With hybrid DFT (HSE06), we obtain for tetragonal NaBiWTeO₈ in I4̄ a calculated band gap of 4.37 eV.
Calculations on monoclinic PbPtO₄ in C2/m with r2SCAN+rVV10 yield a calculated band gap of 1.36 eV.
With DFT (r2SCAN), we obtain for hexagonal CaNiZn in P6₃/mmc a calculated band gap of 0.00 eV.
With hybrid DFT (HSE06), we obtain for triclinic TlFe₂SnCl₈ in P1 a calculated band gap of 1.95 eV.
With GW (G0W0@r2SCAN), we obtain for orthorhombic LaInO3 in Pnma a calculated band gap of 4.70 eV.
Calculations on Cs3Bi2Br9 in P-3m1 with hybrid DFT (HSE06) yield a calculated band gap of 3.13 eV. In the lab, it shows an optical gap of 2.6 eV (trigonal layered perovskite derivative, powder, UV-vis diffuse reflectance).
With hybrid DFT (HSE06), we obtain for tetragonal LaCeMo₂O₈ in I4̄ a calculated band gap of 1.64 eV.
With DFT (r2SCAN), we obtain for CaMg3Pt2 in C2/m a calculated band gap of 0.00 eV.